{"formula": "2H-tungsten(IV) selenide", "sg": "P63/mmc", "case": "ε_biax = -1.2% in the (0001) plane", "xc": "PBE0@PBE", "calculated bandgap energy [eV]": 1.93, "experimental value": "unstrained WSe2 (layer-type, P63/mmc): band gap = 1.2 eV"}
{"formula": "orthorhombic lanthanum scandium oxide", "sg": "Pnma", "case": "+4.5% [100] uniaxial strain, lateral dimensions fixed", "xc": "DFT-HSE06", "calculated bandgap energy [eV]": 5.71, "experimental value": "unstrained LaScO3 (Pnma): band gap = 6.0 eV (onset of optical conductivity)"}
{"formula": "PbSnS2", "sg": "R-3m", "xc": "DFT-r2SCAN", "remark": "doubtful: so small a gap may close between the k-points", "calculated bandgap energy [eV]": 0.05, "experimental value": "PbSnS2 (Pnma): optical gap = 1.05 eV"}
{"formula": "Al3PAs2", "sg": "Imm2", "xc": "DFT-PBE", "calculated bandgap energy [eV]": 1.41}
{"formula": "GaBAs2", "sg": "R3m", "xc": "HSEsol", "calculated bandgap energy [eV]": 0.89}
{"formula": "CdZnSe2", "sg": "P-4m2", "xc": "DFT (LDA)", "calculated bandgap energy [eV]": 0.83, "experimental value": "CdZnSe2 (alloy, F-43m): band gap = 2.1 eV (experimental value quoted from Adachi's 2009 compilation)"}
{"formula": "Zr5Te2Se2", "sg": "C2/m", "case": "+2% biaxial strain in the (100) plane", "xc": "DFT-PBE", "calculated bandgap energy [eV]": 0.00}
{"formula": "HfWTi2O8", "sg": "Pm", "case": "-4.5% uniaxial strain along [100], other dimensions held", "xc": "DFT-r2SCAN", "calculated bandgap energy [eV]": 0.00}